formula	space group	system	functional	result	expt.
C54 TiSi2	Fddd	-3% biaxial strain in the (010) plane	PBE	a-axis lattice constant 4.663 Å; lattice parameter b 8.315 Å; unit-cell parameter c 8.302 Å; mass density 4.293 g/cc; mean NN distance 2.473 Å; d_min(Ti–first shell) 2.486 Å	TiSi2 (Fddd): a = 4.8, b = 8.268, c = 8.552 Å (diffraction, on the paper's own axes); unstrained TiSi2 (Fddd): density 4 g/cm³ (300 K)
GeSi3C6	Cm	+2.4% biaxial strain in the (010) plane, other dimensions held	PBE	DOS within ~0.2 eV of E_F 0.179 states/eV per atom; strain energy per atom 12.09 meV/atom; average in-plane normal stress (+ tensile, − compressive) 9.197 GPa	-